Computed values

Compound; Symmetry; Case; observed; Theory; Remark; Result
Mg2Mn3O8; C2/m; -; -; GGA-PBEsol; -; atomic volume 10 Å³/atom
BiCuOTe; P4/nmm; +3% strain along the [001] axis, no transverse cell relaxation; -; GGA-PBE; -; average DOS within approximately ±0.2 eV of the Fermi level 0.138 states/eV per atom
body-centered cubic Sr; -; +1.6% (001) biaxial strain, out-of-plane dimension fixed; -; PET-MAD-S 1.6 (machine-learned potential); -; "elastic strain energy 2.718 meV atom⁻¹; mean in-plane normal stress in the tension-positive convention 0.456 GPa"
O8Ti3W; Cmmm; -; -; r²SCAN; -; net magnetic moment μ 0.2 Bohr magnetons per atom
O3PbSn; Amm2; -3.6% (001) biaxial strain, out-of-plane dimension fixed; -; AM05; -; "hole eff. mass (directional harmonic avg.) 0.758 m₀; elastic strain energy 38.44 meV atom⁻¹; mean in-plane normal stress in the tension-positive convention -13.23 GPa"
AsNa3S4; P-42_1c; (100) plane strained biaxially by -1.2%; -; HSE06@PBE; -; calculated bandgap 2.5 eV
CaMgSi; Pnma; (001) plane strained biaxially by -1.5%; unstrained CaMgSi (Pnma): band gap = 0.26 eV (photoemission); HSE; doubtful: the step to a band edge, which was taken from another method's bands, may not hold here; calculated direct gap E_g,dir 0.353 eV
AsClMg2; P3m1; (0001) plane strained biaxially by -1.2%; -; GGA-PBE; -; "elastic strain energy 2.521 meV atom⁻¹; mean in-plane normal stress in the tension-positive convention -1.251 GPa"
ordered InSb0.75As0.25; P-43m; -; -; RPBE; -; atomic volume 36 Å³/atom
CrO6W; Cmm2; -; -; PET-OMat-S (machine-learned potential); -; highest zone-center phonon frequency of the computed cell 953.5 cm-1
ordered Mg0.5Zn0.5O; P-4m2; (001) plane strained biaxially by +2.4%; -; MACE-MPA-0 (machine-learned potential); -; "elastic strain energy 3.891 meV atom⁻¹; mean in-plane normal stress in the tension-positive convention 2.113 GPa"
rock-salt VC; Fm-3m; +1.6% biaxial strain in the (001) plane; unstrained VC (Fm-3m): volume = 9.14 Å³/atom (diffraction); r²SCAN; -; atomic volume 9 Å³/atom